Crystal; Symmetry; Theory; Remark; Result; lab value
CoNiB2; C2/m; MACE-MPA-0 (machine-learned potential); -; "G_H 113.6 GPa; E_Hill 296.7 GPa"; -
GaAl2As3; #44; DFT (PBE); -; "G_H 40.13 GPa; E_Hill 99.89 GPa"; -
SnGe3I8; #166; rVV10; -; "G_H 8.59 GPa; E_Hill 22.35 GPa; elastic stiffness constant C11 35.77 GPa; elastic stiffness constant C12 13.03 GPa; elastic stiffness constant C13 11.28 GPa; elastic stiffness constant C33 27.61 GPa"; -
Hf3ZrTi2N6; C2/m; SevenNet-0 (machine-learned potential); -; "G_H 108.4 GPa; E_Hill 289.1 GPa; Hill-averaged Poisson ratio 0.334; polycrystalline longitudinal sound velocity 6.606 km/s; polycrystalline transverse sound velocity 3.300 km/s; Θ_D (elastic) 492.4 K"; -
InAlGaN3; Cm; PET-OMat-S+D3(BJ) (machine-learned potential); -; "G_H 86.78 GPa; E_Hill 221.0 GPa; highest Γ-point phonon frequency of the simulation cell 721.9 1/cm; excess enthalpy over a mechanical mixture of Cm InGa2N3 and Cm InAl2N3 -1.916 meV per atom; Hill-averaged Poisson ratio 0.273; estimated Vickers hardness (empirical correlation) 13.10 GPa"; -
BiSbSeTe2; #160; PBE+D3; -; "G_H 24.89 GPa; E_Hill 62.49 GPa; elastic stiffness constant C11 85.69 GPa; elastic stiffness constant C12 24.54 GPa; elastic stiffness constant C13 29.87 GPa"; -
GaAlAsSb; #160; PET-MAD-S 1.6 (machine-learned potential); -; "G_H 33.83 GPa; E_Hill 85.19 GPa; elastic stiffness constant C11 109.0 GPa; elastic stiffness constant C12 36.55 GPa; elastic stiffness constant C13 29.57 GPa; elastic stiffness constant C33 121.4 GPa"; -
TaRuN; #129; PET-OMat-S (machine-learned potential); -; "G_H 161.3 GPa; E_Hill 407.1 GPa; elastic stiffness constant C11 493.2 GPa; elastic stiffness constant C12 244.9 GPa; elastic stiffness constant C13 158.6 GPa; elastic stiffness constant C33 465.9 GPa"; -
PtNiGeSi; P4mm; MACE-MPA-0 (machine-learned potential); -; "G_H 50.85 GPa; E_Hill 137.4 GPa; elastic stiffness constant C11 190.4 GPa; elastic stiffness constant C12 128.5 GPa; elastic stiffness constant C13 111.0 GPa; elastic stiffness constant C33 329.2 GPa"; -
wurtzite MgSe; P63mc; PET-MAD-S 1.6 (machine-learned potential); -; "G_H 17.34 GPa; E_Hill 46.37 GPa; elastic stiffness constant C11 72.92 GPa; elastic stiffness constant C12 37.17 GPa; elastic stiffness constant C13 33.59 GPa; elastic stiffness constant C33 72.61 GPa"; -
CoZn4O5; #71; MACE-MPA-0 (machine-learned potential); -; "G_H 60.20 GPa; E_Hill 161.4 GPa"; -
Cs2BrCl; #225; DFT (r2SCAN); -; "G_H 9.37 GPa; E_Hill 23.75 GPa; highest Γ-point phonon frequency of the simulation cell 99.96 1/cm; excess enthalpy over a mechanical mixture of Pm-3m CsBr and Pm-3m CsCl 8.089 meV per atom; Hill-averaged Poisson ratio 0.267; polycrystalline longitudinal sound velocity 2.664 km/s"; -
Ag5W3; #229; EAM (force field); -; "G_H 71.13 GPa; E_Hill 192.3 GPa; elastic stiffness constant C11 265.6 GPa; elastic stiffness constant C12 192.3 GPa; elastic stiffness constant C44 110.7 GPa; highest Γ-point phonon frequency of the simulation cell 220.6 1/cm"; -
Mn2SSe; #156; PET-OMat-S (machine-learned potential); not the ground state; "G_H 17.63 GPa; E_Hill 47.44 GPa; elastic stiffness constant C11 73.88 GPa; elastic stiffness constant C12 35.00 GPa; elastic stiffness constant C13 41.03 GPa; elastic stiffness constant C33 81.33 GPa"; -
RuNiAl2; #123; SevenNet-l3i5 (machine-learned potential); -; "G_H 41.30 GPa; E_Hill 114.8 GPa; elastic stiffness constant C11 256.5 GPa; elastic stiffness constant C12 140.6 GPa; elastic stiffness constant C13 140.0 GPa; elastic stiffness constant C33 210.9 GPa"; -
α-tungsten trioxide; #129; CHGNet 0.3.0 (machine-learned potential); -; "G_H 80.27 GPa; E_Hill 207.1 GPa; elastic stiffness constant C11 297.0 GPa; elastic stiffness constant C12 196.8 GPa; elastic stiffness constant C13 79.34 GPa; elastic stiffness constant C33 228.2 GPa"; -
Ga2ScInO6; #146; DFT (PBEsol); -; "G_H 79.03 GPa; E_Hill 208.9 GPa; highest Γ-point phonon frequency of the simulation cell 649.9 1/cm; excess enthalpy over a mechanical mixture of R-3 GaInO3 and R-3 GaScO3 4.619 meV per atom; Hill-averaged Poisson ratio 0.322; polycrystalline longitudinal sound velocity 7.061 km/s"; -
cubic perovskite cesium cadmium bromide; #221; DFT (PBEsol); -; "G_H 13.61 GPa; E_Hill 35.44 GPa; elastic stiffness constant C11 54.70 GPa; elastic stiffness constant C12 17.33 GPa; elastic stiffness constant C44 10.99 GPa; Hill-averaged Poisson ratio 0.302"; CsCdBr3 (P63/mmc): shear modulus 7.7 GPa (G66, approximate)
FePt2Ni2; #166; EAM (force field); -; "G_H 53.80 GPa; E_Hill 146.1 GPa; elastic stiffness constant C11 257.8 GPa; elastic stiffness constant C12 138.9 GPa; elastic stiffness constant C13 116.7 GPa; elastic stiffness constant C33 274.9 GPa"; -
Al2PAs; #160; PET-OMat-S (machine-learned potential); -; "G_H 42.65 GPa; E_Hill 107.3 GPa; elastic stiffness constant C11 138.2 GPa; elastic stiffness constant C12 45.31 GPa; elastic stiffness constant C13 37.16 GPa; elastic stiffness constant C33 147.5 GPa"; -
Si4SnGe3; #215; PET-OMAD-S (machine-learned potential); -; "G_H 41.51 GPa; E_Hill 104.2 GPa; excess enthalpy over a mechanical mixture of F-43m SiSn and F-43m SiGe 23.51 meV per atom; Hill-averaged Poisson ratio 0.255; estimated Vickers hardness (empirical correlation) 6.268 GPa; polycrystalline longitudinal sound velocity 5.528 km/s"; -
CoPd2Ni; Pmmm; PET-OMat-S (machine-learned potential); -; "G_H 75.31 GPa; E_Hill 194.9 GPa; Hill-averaged Poisson ratio 0.294; polycrystalline longitudinal sound velocity 4.986 km/s; polycrystalline transverse sound velocity 2.693 km/s; Θ_D (elastic) 378.5 K"; -
BaNaCuO2; C2/c; MACE-MPA-0 (machine-learned potential); -; "G_H 15.19 GPa; E_Hill 41.09 GPa; highest Γ-point phonon frequency of the simulation cell 582.0 1/cm; Hill-averaged Poisson ratio 0.352; polycrystalline longitudinal sound velocity 3.750 km/s; polycrystalline transverse sound velocity 1.791 km/s"; -
TaWMoP3; #38; PET-MAD-S 1.6 (machine-learned potential); -; "G_H 127.4 GPa; E_Hill 317.3 GPa; Hill-averaged Poisson ratio 0.245"; -
K8Se3S; #221; DFT (PBE); -; "G_H 8.69 GPa; E_Hill 22.16 GPa; highest Γ-point phonon frequency of the simulation cell 152.8 1/cm; excess enthalpy over a mechanical mixture of Fm-3m K2Se and Fm-3m K2S 2.278 meV per atom; Hill-averaged Poisson ratio 0.275; polycrystalline longitudinal sound velocity 3.625 km/s"; -
HfTiS4; #18; SevenNet-l3i5 (machine-learned potential); -; "G_H 35.44 GPa; E_Hill 92.21 GPa; highest Γ-point phonon frequency of the simulation cell 377.7 1/cm"; -
silver indium telluride (AgInTe2); #160; PET-OMat-S (machine-learned potential); -; "G_H 9.63 GPa; E_Hill 26.35 GPa; elastic stiffness constant C11 52.58 GPa; elastic stiffness constant C12 32.69 GPa; elastic stiffness constant C13 20.51 GPa; elastic stiffness constant C33 50.08 GPa"; -
rock-salt HfN; Fm-3m; PET-MAD-S 1.6 (machine-learned potential); -; "G_H 130.4 GPa; E_Hill 329.5 GPa; elastic stiffness constant C11 536.7 GPa; elastic stiffness constant C12 79.65 GPa; elastic stiffness constant C44 87.94 GPa; Hill-averaged Poisson ratio 0.263"; shear modulus 202 GPa (cubic), Young's modulus 530 GPa (fcc), C11 679 GPa (rock salt), C12 119 GPa (rock salt), C44 150 GPa (295 K, neutron scattering), Poisson's ratio 0.25 (cubic)
ScInAlGaO6; R3; MACE-MPA-0 (machine-learned potential); -; "G_H 80.61 GPa; E_Hill 210.8 GPa; elastic stiffness constant C11 312.1 GPa; elastic stiffness constant C12 144.8 GPa; elastic stiffness constant C13 109.4 GPa; elastic stiffness constant C33 297.7 GPa"; -
Cu2InAl3; #42; PET-OMat-S (machine-learned potential); -; "G_H 21.42 GPa; E_Hill 59.15 GPa"; -
Bi2Sb2SeTe5; Pm; SevenNet-l3i5+D3(BJ) (machine-learned potential); -; "G_H 15.69 GPa; E_Hill 41.18 GPa; Hill-averaged Poisson ratio 0.312"; -
ScAl3O6; #146; MACE-MPA-0+D3(BJ) (machine-learned potential); -; "G_H 116.8 GPa; E_Hill 295.9 GPa; elastic stiffness constant C11 406.2 GPa; elastic stiffness constant C12 165.6 GPa; elastic stiffness constant C13 114.0 GPa; elastic stiffness constant C33 330.1 GPa"; -